First-principles data

DFT-r2SCAN run on AgCuCdSiTe4 (I-4) finished: theoretical band gap = 0.92 eV
DFT-r2SCAN run on Sc2Pt4GaGe (Amm2) finished: shear modulus = 62 GPa, E = 166 GPa
DFT-r2SCAN run on NiCu3(221) slab (Pm-3m), without spin polarization finished: E_surf = 1.96 J/m2
DFT-r2SCAN run on HfB12 (Fm-3m) finished: crystallographic density D_x = 5.11 g/cm^3, E_hull (compound itself excluded from the hull) = 52 meV/atom, energy of cohesion = 6.40 eV per atom, DOS at the Fermi level = 0.10 per eV per atom
DFT-r2SCAN run on EuBr2 (Fm-3m) finished: formation enthalpy = -2.30 eV per atom [observed: EuBr2 (tetragonal, P4/n): formation enthalpy = -719.6 kJ/mol (298.15 K)]
PBEsol, with the gap widened to HSE06's run on ZnBeO2 (I-42d) finished: ion-clamped dielectric constant (E_g increased to the HSE06 value) = 3.4, static dielectric constant ε_0 with a scissor correction to the HSE06 gap = 8.5
r2SCAN, with independent particles run on Th2Tl3 (P4/m) finished: film extinction coefficient at 365 nm = 2.53, n (film, λ = 365 nm) = 1.99
DFT-r2SCAN run on antifluorite Ca2Si finished: incompressibility = 39 GPa
DFT-HSE06 run on GaVO4 (Cmcm) finished: theoretical band gap = 4.76 eV
DFT-r2SCAN run on vacancy-ordered double perovskite Cs2TeCl6 finished: volume = 32.8 Å^3/atom [observed: volume = 31.65 Å³/atom (diffraction)]
DFT-r2SCAN run on CaPtGe (Pnma) finished: attenuation length at a wavelength of 30.4 nm from time-dependent DFT = 16.0 nm, attenuation length at a wavelength of 58.4 nm from time-dependent DFT = 17.9 nm, R(30.4 nm) from TDDFT = 1.45 %, R(58.4 nm) from TDDFT = 2.6 %
DFT-r2SCAN run on LaAgOTe (P4/nmm) finished: crystallographic density D_x = 7.24 g/cm^3, E_hull (compound itself excluded from the hull) = -9 meV/atom, energy of cohesion = 5.09 eV per atom